Task: estimate the r2SCAN result for ZrTaCoNi3 [No. 8] (Cm order with 33% unlike pairs).
Answer: volume 13.1 Å³ per atom

Task: estimate the r2SCAN result for MoNi4 [I4/m] (-1.5% uniaxial strain along [110]).
Answer: volume 11.3 Å³ per atom
When unstrained MoNi4 (I4/m) is measured, the volume is 11.66 Å³/atom (diffraction).

Task: estimate the optPBE-vdW result for C4H8I4Sn [No. 114] (at 6 GPa).
Answer: volume 15.1 Å³ per atom
Measurements on C4H8I4Sn (P-421c) at ambient pressure find a volume of 19.25 Å³/atom (298 K, diffraction).

Task: estimate the MACE-MPA-0 (machine-learned potential) result for NpMn2 [No. 227].
Answer: volume 15.8 Å³ per atom